First-principles data

| Crystal | Space group | Case | Theory | Volume per atom [Å³ per atom] | experiment |
|---|---|---|---|---|---|
| tetragonal Fe$_{2}$ZrGa$_{2}$ | No. 139 | - | PBEsol | 15 | - |
| Hf2ZrSnS8 | P2 | - | r2SCAN+D3(BJ) | 23 | - |
| tetragonal Hf$_{2}$MnIn | No. 123 | - | AM05 | 18 | - |
| tetragonal PdIrSi$_{2}$ | No. 99 | - | LDA | 14 | - |
| PdCo2Sn4 | C2/m | - | HISS | 18 | - |
| 4H-Ge | - | - | optB88-vdW | 24 | Ge (Fd-3m): volume = 22.63 Å³/atom (diffraction) |
| Cd5Mg2Te7 | R3m | -1.6% uniaxial strain along [0001] | PBEsol | 34 | - |
| Mn$_{2}$AlB$_{2}$ MAB phase | - | +1.2% biaxial strain parallel to (001) | r²SCAN | 9 | unstrained Mn2AlB2 (Cmmm): volume = 9.35 Å³/atom (diffraction) |